neltnerite (CaMn6SiO12): calculated and measured properties

### Density
| source | value | notes |
|---|---|---|
| r2SCAN+U | 4.59 g/cm³ | calculated |
| lab | 4.65 g/cm³ | neltnerite, X-ray cell |

### Volume
| source | value | notes |
|---|---|---|
| r2SCAN+U | 10.66 Å³/atom | calculated |
| lab | 10.52 Å³/atom | diffraction |